DFT results

With HSE06@PBE, we obtain for Ga2InPAs2 (I-4m2) a computed minimum direct energy gap of 1.123 eV.
Calculations on Cd2STe (R3m) (+3% uniaxial strain along [1-100]) with DFT-PBEsol yield an energy difference ΔE with respect to the unstrained lattice of 3.301 meV atom⁻¹ and a longitudinal stress in uniaxial tension (+) or compression (−) of 1.334 GPa.
With rev-vdW-DF2, we obtain for trigonal CuInSn2 (P-3m1, No. 164) a mean density of states in a window of roughly ±0.2 eV centred on E_F of 0.362 states/eV per atom and a Fermi-surface average of v_F of 9.274 10⁵ m/s.
When LaAlO3 (R-3c) is measured, the band gap is 5.6 eV (single crystal, optical measurement). With SCAN, we obtain for rhombohedral perovskite lanthanum aluminate a computed bandgap energy of 4.57 eV.
With DFT-PBE, we obtain for trigonal In2AlAs2Sb (P3m1, No. 156) (at 2 GPa) (remark: without LO-TO splitting) a highest Γ-point phonon frequency of 344 cm⁻¹.
With DFT-PBEsol, we obtain for NbVO4 (I41md) (-1.5% uniaxial strain along [001]) a computed bandgap energy of 0.00 eV.
Calculations on CrI2 (P21) (+4.5% biaxial strain in the (010) plane, other dimensions held) with SCAN yield a net magnetization of 0.00 μB/atom.
With DFT-r2SCAN, we obtain for KSnPBr2 (P-6m2) (remark: doubtful) a mean density of states in a window of roughly ±0.2 eV centred on E_F of 0.384 states/eV per atom.
Calculations on rhombohedral silver bifluoride (R-3m, No. 166) with PET-MAD-S 1.6 (machine-learned potential) yield a lowest zone-center optical phonon frequency (negative if imaginary) of 114.2 cm⁻¹.
As measured, unstrained KMgF3 (Pm-3m) has a volume of 12.67 Å³/atom (diffraction). With PET-OMat-S (machine-learned potential), we obtain for cubic perovskite potassium magnesium fluoride (-1.5% uniaxial strain along [110]) a mean atomic volume of 13.2 Å3/atom.
With DFT-r2SCAN, we obtain for Zr3Ta3Pb4 (Amm2) (remark: doubtful: it includes the strain energy of another functional's geometry) a ΔH_f of 0.24 eV/atom.
Calculations on orthorhombic NdV3P3 (Pmc2_1, No. 26) with DFT-PBE yield a mean atomic volume of 17.6 Å3/atom.
With PET-MAD-S 1.6 (machine-learned potential), we obtain for rhombohedral ordered Hf0.5Zr0.5C (R-3m, No. 166) (+2% biaxial strain in the (0001) plane, other dimensions held) a lowest zone-center optical phonon frequency (negative if imaginary) of 129.0 cm⁻¹.
Measurements on MgO (periclase, Fm-3m) find a density of 3.58 g/cm³ (298 K). Calculations on B4 magnesium oxide with DFT-PBEsol yield a lattice parameter along the a axis of 3.301 angstrom, a c of 5.016 angstrom, a density ρ of 2.828 g/cm³, an average nearest-neighbor distance of 1.974 angstrom, a shortest center-to-vertex distance in the O coordination polyhedron of 1.974 angstrom and a largest O–ligand distance in the first coordination shell of 1.992 angstrom.
With GW (G0W0@PBE), we obtain for trigonal ordered Mg0.5Zn0.5Se (P3m1, No. 156) a computed bandgap energy of 2.66 eV.
With DFT-PBE, we obtain for trigonal Au3Bi3In2Sn (P3m1, No. 156) a mean density of states in a window of roughly ±0.2 eV centred on E_F of 0.430 states/eV per atom.